Simulation summary

formula & symmetry & case & experimental value & theory & atomic volume [Å^3/atom] \\
\hline
intermetallic NiAg & #166 & - & - & SevenNet-0 (machine-learned potential) & 14.5 \\
Se$_{5}$Te & #5 & biaxial ε$_{∥}$ = -3%, (010) plane & - & SevenNet-l3i5+D3(BJ) (machine-learned potential) & 25.9 \\
zirconium oxide (Zr$_{3}$O) & #167 & - & volume = 17.83 Å³/atom (diffraction) & PBE & 18.1 \\
intermetallic AuIn$_{4}$ & #12 & uniaxial strain ε = +1.6% along [010] & - & PBEsol & 24.2 \\